Simulation summary

ZnYCsSe3 (Cmcm) by LAK → unit-cell parameter a 4.211 Å, b 16.113 Å, c-axis length 11.093 Å; vs measured: a = 4.141, b = 15.815, c = 10.928 Å (153 K, diffraction, on the paper's own axes)